petzite (Ag3AuTe2) was studied in r2SCAN, where its ΔE_f equals -0.10 eV per atom. monoclinic Ag2PbZnTe3S in Cm was studied in r2SCAN+rVV10, where its bulk modulus B equals 48 GPa. cubic MgHf3Pt2 in Fd-3m was studied in r2SCAN, where its bulk modulus B equals 120 GPa. Within r2SCAN+rVV10, La2Ni2Ag in Immm is found to have a ΔE_f of -0.25 eV per atom. Within DD-r2SCANH with spin-orbit coupling, cubic BaThO3 in Pm-3m is found to have a calculated band gap of 5.13 eV. Within the study of doping limits (r2SCAN, against HSE06's band edges), rhombohedral CdAl4Sb4S in R3m is found to have an n-type dopability limit below the conduction-band minimum (CBM) of 0.50 eV and a lowest Fermi level attainable by p-type doping, referenced to the VBM of 0.02 eV. Within r2SCAN+rVV10, orthorhombic Na2CuAlP2 in Ibam is found to have a hydrogenic donor ionization energy E_D of 67.2 meV, an effective Bohr radius of a hydrogenic donor of 8.8 angstrom and a static dielectric constant for point-charge screening of 12.3. An isolated Ru impurity in trigonal Nb2C in P-3m1 was studied in r2SCAN, where its solution energy of Ru on the Nb site equals 1.00 eV, its ΔH_sol(Ru on Nb site) at saturation equals 1.37 eV, its volume change per Ru atom substituting for Nb equals -4.3 Å^3 and its Ru–vacancy binding energy for Ru on the Nb site equals 0.71 eV. Within r2SCAN+rVV10, TaRhTe4 in Pmn21 is found to have a bulk modulus B of 37 GPa. The (0 2 1) surface of monoclinic Sr8V6O19 in C2/m was studied in r2SCAN, where its surface energy equals 1.04 J m-2. natisite-type Li2VSiO5 (element: V) was studied in PBEsol+U+V (U and V by linear response), where its largest magnetic moment on any atom calculated with PBEsol+U+V equals 0.71 μB. monoclinic Ag2HgSnSeS3 in Cm was studied in r2SCAN+rVV10, where its shear modulus G equals 12 GPa and its elastic modulus equals 34 GPa. SrCdGeS4 in Ama2 was studied in r2SCAN+rVV10, where its shear modulus G equals 22 GPa and its elastic modulus equals 57 GPa. Within r2SCAN, monoclinic ScHf5N3 in C2/m is found to have a crystal elongation from the Wulff construction of 1.02, a flatness of the minimum-surface-energy crystal shape of 1.03, a weighted surface energy of the Wulff shape of 2.105 J m-2, a formation energy of a 5-nanometer particle of -1.088 eV per atom and a Wulff shape sphericity Ψ of 0.94. Within r2SCAN+rVV10, rhombohedral Rb4CdCl6 in R-3c is found to have a calculated band gap of 4.66 eV. Within DD-r2SCANH, beta-SiB3 is found to have a calculated band gap of 2.07 eV. When it is measured, the band gap is 2.0 eV (diffuse reflectance). Within r2SCAN, ZrOS in P213 (remark: no self-trapped carrier was found) is found to have a stabilization energy due to electron self-trapping of 0.00 eV and an energy gain from electron self-localization on a metal or metalloid atom of 0.00 eV. monoclinic Ta3Al2Si4 in C2 was studied in r2SCAN, where its ΔE_f equals -0.41 eV per atom. Within r2SCAN, the (10-11) surface of rhombohedral Pr2NiIr3 in R-3m (spin-unpolarized) is found to have a surface energy of 1.75 J m-2. V(Mg)^0 in rhombohedral Mg4HgS5 in R3m was studied in r2SCAN (remark: unsure), where its change in net spin moment caused by a single vacancy equals 0.00 μB. Within r2SCAN, tetragonal Mn3FeAl4 in P4/mmm is found to have a net magnetization of 0.07 μ_B/atom. monoclinic BaSnS2 in P21/c was studied in the study of doping limits (r2SCAN+rVV10, against HSE06's band edges), where its n-type dopability limit below the conduction-band minimum (CBM) equals 0.453 eV. Within r2SCAN+rVV10, the (0 1 0) surface of monoclinic Na2GeSe3 in P21/c is found to have a surface energy of 0.30 J m-2. orthorhombic Ir5Be6Ga in Immm was studied in r2SCAN, where its crystal elongation from the Wulff construction equals 1.05, its flatness of the minimum-surface-energy crystal shape equals 1.06, its area fraction of the dominant facet family in the Wulff shape equals 26 %, its weighted surface energy of the Wulff shape equals 2.428 J m-2, its formation energy of a 5-nanometer particle equals -0.404 eV per atom and its Wulff shape sphericity Ψ equals 0.95. monoclinic HoTiO3Cl in C2/m was studied in r2SCAN (remark: 4f moments left out), where its net magnetization equals 0.00 μ_B/atom. Within r2SCAN, Mn12Ge5 in R32 is found to have a crystal density of 6.67 g/cm³, a formation energy with respect to competing phases of 26 meV atom⁻¹, an E_coh of 3.56 eV per atom and a density of states at the Fermi level of 0.40 per eV per atom. Within r2SCAN, B(i) in monoclinic Zr8N7 in C2/m is found to have a single-atom boron binding energy in the host of 0.94 eV, a volume occupied by a single inserted B atom of 4.7 Å^3 and a total magnetic moment of the cell with one extra B atom relative to the pristine cell of 0.00 μB. The (10-10) surface of wurtzite GaN in P63mc was studied in DD-RSH-CAM, as a correction to r2SCAN+rVV10, where its E_vac − E_CBM (DD-RSH-CAM) equals 3.02 eV and its E_vac − E_VBM (DD-RSH-CAM, lowest-energy surface) equals 6.71 eV. Experiment gives it an electron affinity of 4.06 eV ((10-10) face, scanning tunnelling spectroscopy in vacuum). Experiment gives GaN (P63mc) an ionisation energy of 7.5 eV (p-type; sum of electron affinity and band gap). Within r2SCAN, ScPd12B6 in Cmc21 is found to have a ΔE_f of -0.26 eV per atom. orthorhombic Sc2SnSb in Cmcm was studied in r2SCAN, where its shear modulus G equals 37 GPa and its elastic modulus equals 94 GPa. The (1 1 1) surface of cubic ThRh3C in Pm-3m was studied in r2SCAN+rVV10, where its work function equals 3.98 eV. Within r2SCAN, tetragonal MgAl2Te4 in I-4 is found to have a calculated band gap of 2.66 eV.